Simulation summary

crystal, space group, case, experimental value, method, remark, result
cubic palladium diselenide, -, "(001)-oriented surface, d_slab = 6.3 Å", -, PBE, -, E_surf 0.18 J m-2
MgCdZn3Se5, Imm2, "(100) surface, 4.1 Å film", -, r²SCAN, -, E_surf 0.35 J m-2
PbZnS₂, "Cm, #8", "(010)-oriented surface, d_slab = 7.5 Å", -, r²SCAN, "doubtful: the cells may differ in a second way, such as a distortion that only some of them made, so their differences needn't come from the stated change", electron affinity χ 3.08 eV
AlCu, P-6m2, -, AlCu (C2/m): volume 14.03 Å³/atom (diffraction), EAM (force field), -, cell volume per atom 12.8 Å^3/atom
Li₁₆Nb₂N₈O, "R3̄, #148", "neutral Li vacancy defect (next to 6 Li and 4 N), 27-atom supercell", -, PBE, doubtful, cell spin magnetic moment 1 μ_B
BiSc₃Se₂Te₃S, -, "neutral Sc vacancy defect (next to 3 Se and 3 Te) in a sheet, 20-atom supercell", -, PBE, "doubtful: the cell, or its vacuum, may be too small for this result", cell spin magnetic moment 0.088 μ_B; largest atomic spin magnetic moment 0.013 μ_B
gold dioxide, "I4₁/amd, #141", "(001)-oriented surface, d_slab = 11.8 Å", -, r²SCAN, -, electronic density of states near the Fermi level (within about 0.2 eV) 0.703 states/eV per atom
rock-salt RbF, Fm-3m, -, static permittivity 6.48 (290 K), PBEsol, -, static relative permittivity 7.0
cubic SrTiO3, Pm-3m, "neutral O vacancy, 40-atom cell, from the pure elements", -, SevenNet-l3i5 (machine-learned potential), -, E_f 4.97 eV
CdZnAl4O8, F-43m, "neutral O vacancy (next to 3 Al and 1 Zn), 28-atom cell, from the pure elements", -, PBEsol, -, E_f 5.92 eV
Fe4Pt5Ni7, Cmm2, "Ir substituting for Pt (site 4 of 4), 10% Ir", -, vdW-DF-cx, -, electronic density of states near the Fermi level (within about 0.4 eV) 0.955 states/eV per atom; DOS spin polarization near EF -42.20 %; cell spin magnetic moment 37.84 μ_B; largest atomic spin magnetic moment 3.068 μ_B
Al₃N₂P, "Imm2, #44", -, -, PBE, -, lowest zone-center optical phonon frequency (negative if imaginary) 183.1 cm-1